PBE run on tetragonal Zr2GeSiO8 [I-4] finished: calculated smallest direct gap = 4.391 eV
MS2 run on tetragonal Au2LaSi2 [I4/mmm] finished: density of states within about 0.2 eV of the Fermi level = 0.265 states/eV per atom
r2SCAN run on cubic TaFeLaKO6 [F-43m] finished: largest spin moment on one atom = 4.138 μB
PBE run on monoclinic NbTa2SbO10 [Pm] finished: volume = 14 Å³ per atom
r2SCAN run on rock-salt zirconium(IV) carbide finished: volume = 13 Å³ per atom; vs lab value: volume = 12.98 Å³/atom (298 K, diffraction)
SCC-DFTB (tight binding) run on open-framework elemental silicon (Si24) finished: volume = 22 Å³ per atom; vs lab value: Si (Fd-3m): volume = 20.02 Å³/atom (298 K, diffraction)
PBEsol run on monoclinic In4Cu3Au [P2/m] finished: density = 9.162 g/cm³, mean distance to the nearest neighbour = 2.598 Å, lattice constant c = 7.379 Å, β of the conventional cell = 90.25 °, mean distance from the In site to its 6 nearest neighbours = 2.727 Å
PBE run on MnRuPt4Al2 [R-3m] (remark: doubtful) finished: magnetic moment = 0.4 μB per atom
PBEsol+SOC run on cubic SrTiO3 (strontium titanium trioxide) [Pm-3m], at the lattice parameters of SrNbO3 finished: calculated smallest direct gap = 1.992 eV; vs lab value: unstrained SrTiO3 (perovskite, Pm-3m): smallest direct gap = 3.75 eV (ellipsometry)
r2SCAN run on CoRuGeSi [P4mm] finished: density of states within about 0.2 eV of the Fermi level = 0.567 states/eV per atom, mean Fermi velocity = 2.858 10⁵ m/s
PBEsol run on rhombohedral Zn2MgO3 [R3], pressurized to 5 GPa finished: lattice constant a = 5.575 Å, lattice constant c = 15.33 Å, density = 4.904 g/cm³, mean distance to the nearest neighbour = 1.948 Å
PBE run on Ba2SnTiO6 [Pmm2] finished: formation energy = -2.6 eV per atom
PET-MAD-S 1.6 (machine-learned potential) run on HfAgGe [I4/mmm] finished: shear modulus (Hill average) = 55.88 GPa, Young's modulus (Hill average) = 146.4 GPa, elastic constant C11 = 198.8 GPa, elastic constant C12 = 135.1 GPa, elastic constant C13 = 74.41 GPa, elastic constant C33 = 199.2 GPa
PBE+D3 run on orthorhombic Sr2BaSb2 [Cmc21] (remark: doubtful: it relaxed to a cell whose proportions differ from the given one's by over 8%) finished: formation energy = -1.0 eV per atom
r2SCAN run on WSSe, sheet finished: electron affinity = 3.8 eV
PBE run on tetragonal Pr2CuO4 (praseodymium cuprate) [I4/mmm] finished: magnetic moment = 0.5 μB per atom